{"compound": "GeReS3", "space_group": "P1", "method": "HSE06", "calculated least direct gap [eV]": 1.61, "calculated band gap with spin-orbit coupling [eV]": 1.55}
{"compound": "MgSi(BO3)2", "space_group": "R-3", "method": "HSE06", "calculated least direct gap [eV]": 8.05}
{"compound": "GeMoO4", "space_group": "P2/c", "method": "HSE06", "calculated least direct gap [eV]": 1.10}
{"compound": "MoSbO5", "space_group": "P-1, no. 2", "method": "HSE06+D3", "calculated least direct gap [eV]": 2.20, "density [g/cm³]": 5.71}
{"compound": "MgB4", "space_group": "Pnma, no. 62", "method": "HSE06", "calculated least direct gap [eV]": 1.10}
{"compound": "FeO", "space_group": "I-4m2, no. 119", "method": "r2SCAN", "calculated least direct gap [eV]": 0.41}
{"compound": "LiCdZnInTe4", "space_group": "I-4, no. 82", "method": "HSE06", "calculated least direct gap [eV]": 2.05, "density [g/cm³]": 5.18, "energy above competing phases [meV/atom]": 2}
{"compound": "Cs3Au3Bi2", "space_group": "P21/m, no. 11", "method": "HSE06", "calculated least direct gap [eV]": 1.57, "calculated band gap with spin-orbit coupling [eV]": 1.56}
{"compound": "Ta3N3SeS2", "space_group": "Pmmn", "method": "B3LYP", "calculated least direct gap [eV]": 1.77, "density [g/cm³]": 4.47}
{"compound": "Na2Cd3S6", "space_group": "P-4m2", "method": "HSE06", "calculated least direct gap [eV]": 1.03, "calculated band gap with spin-orbit coupling [eV]": 0.98}
{"compound": "AgAlO3", "space_group": "Pmma", "method": "HSE06", "calculated least direct gap [eV]": 2.00, "calculated band gap with spin-orbit coupling [eV]": 1.84}
{"compound": "NaLi4Sc6Cr3O6(CO3)10", "space_group": "P1", "method": "HSE06", "calculated least direct gap [eV]": 4.54}
{"compound": "Zr2GeN4", "space_group": "Pnma", "method": "HSE06", "calculated least direct gap [eV]": 2.84, "density [g/cm³]": 5.84}
{"compound": "KSmAg6Sc3NbO12", "space_group": "P312", "method": "r2SCAN", "remark": "4f levels left out", "calculated least direct gap [eV]": 2.14}
{"compound": "Sc2CrN3", "space_group": "P-3m1, no. 164", "method": "r2SCAN", "calculated least direct gap [eV]": 1.44}
{"compound": "Y2Zr5O13", "space_group": "P1", "method": "HSE06", "calculated least direct gap [eV]": 5.62, "calculated band gap with spin-orbit coupling [eV]": 5.54}
{"compound": "Ag2Zn2S3", "space_group": "F222, no. 22", "method": "r²SCAN+rVV10", "calculated least direct gap [eV]": 1.56}
{"compound": "AgAs2P", "space_group": "I-42d, no. 122", "method": "r²SCAN+rVV10", "calculated least direct gap [eV]": 0.16}
{"compound": "Cd2Os2O7", "space_group": "Fd-3m, no. 227", "method": "HSE06", "calculated least direct gap [eV]": 1.67, "experiment": "smallest direct gap = 0.16 eV (pyrochlore, 0 K, optical conductivity)"}
{"compound": "Cs2KOsO6", "space_group": "Pmn21", "method": "HSE06", "calculated least direct gap [eV]": 2.87}
{"compound": "SrLa2Re4O12", "space_group": "Pm", "method": "HSE06", "calculated least direct gap [eV]": 2.58, "density [g/cm³]": 8.83, "energy above competing phases [meV/atom]": 92}
{"compound": "CuVO2", "space_group": "R-3m, no. 166", "method": "HSE06", "calculated least direct gap [eV]": 1.95}
{"compound": "WMoN4", "space_group": "P212121, no. 19", "method": "r2SCAN", "calculated least direct gap [eV]": 1.15}
{"compound": "LiI", "space_group": "P63mc, no. 186", "method": "HSE06", "calculated least direct gap [eV]": 5.40, "experiment": "LiI (P63mc): optical gap = 6.12 eV (film, exciton spectrum)"}
{"compound": "Mn2BO4", "space_group": "Pnma, no. 62", "method": "r²SCANh", "calculated least direct gap [eV]": 2.01, "density [g/cm³]": 4.48, "energy above competing phases [meV/atom]": 18}
{"compound": "InAl3O6", "space_group": "P-1, no. 2", "method": "r2SCAN", "calculated least direct gap [eV]": 4.23}
{"compound": "ZrRuO4", "space_group": "P21/c", "method": "r2SCAN", "calculated least direct gap [eV]": 0.41}
{"compound": "Ca2Si", "space_group": "P-62m, no. 189", "method": "HSE06", "calculated least direct gap [eV]": 0.37, "experiment": "Ca2Si (Pnma): band gap = 0.9 eV (298 K)"}
{"compound": "Mg3TiSe5", "space_group": "C2/c", "method": "r²SCAN+rVV10", "calculated least direct gap [eV]": 0.74}
{"compound": "Mg2NbN3", "space_group": "Cmc21, no. 36", "method": "r2SCAN", "calculated least direct gap [eV]": 3.19}
{"compound": "NiIn2GeO6", "space_group": "R3, no. 146", "method": "r²SCAN+U", "calculated least direct gap [eV]": 1.67}
{"compound": "Pd3Si2S6", "space_group": "R-3m", "method": "HSE06", "calculated least direct gap [eV]": 2.40}